Computed values

Calculations on V₃Mo₂ (space group R-3m) (-2.25% uniaxial strain along [0001]) with AM05 yield a density of states within about 0.2 eV of the Fermi level of 0.951 states/eV per atom, an energy relative to the unstrained cell of 2.762 meV/atom and a uniaxial stress, positive in tension of -2.538 GPa.

Calculations on ZrAuAg₂ (space group Pmm2) with MS2 yield a density of states within about 0.2 eV of the Fermi level of 0.604 states/eV per atom and a mean Fermi velocity of 4.680 10⁵ m/s.

Calculations on D022-Mn₃Ga (space group I4/mmm) with DFT-LDA yield a density of states within about 0.2 eV of the Fermi level of 0.743 states/eV per atom, a mean Fermi velocity of 2.875 10⁵ m/s, a spin polarisation near the Fermi level of -62.39 % and a largest spin moment on one atom of 3.453 μB. In experiments on it, the ordered moment is 2 μB (powder, for Mn, neutron diffraction).

With HSEsol, we obtain for In₃NPAs (space group P3m1) a density of states within about 0.2 eV of the Fermi level of 0.081 states/eV per atom.